{"compound": "Li10Zn21Ga6TeO38", "space_group": "P3", "method": "r2SCAN", "formation energy [eV/atom]": -1.82}
{"compound": "Mg13RuRh6Cu21In", "space_group": "R3", "system": "(0001) facet", "method": "r2SCAN", "remark": "on the Mg6In side of (0001), next to Mg and Ru", "r2SCAN dissociative adsorption energy of CH4 (adjacent fragments) [eV]": -0.20}
{"compound": "GaAl3O6", "space_group": "P21/m", "method": "HSE06", "theoretical smallest valence-to-conduction band separation at the same k-point [eV]": 6.04, "lab value": "GaAl3O6 (alloy, R-3c): band gap 7.88 eV (film, XPS energy-loss onset)"}
{"compound": "MgZn2Al6O12", "space_group": "P-3m1", "method": "r2SCAN", "atomic volume [Å^3/atom]": 9.4}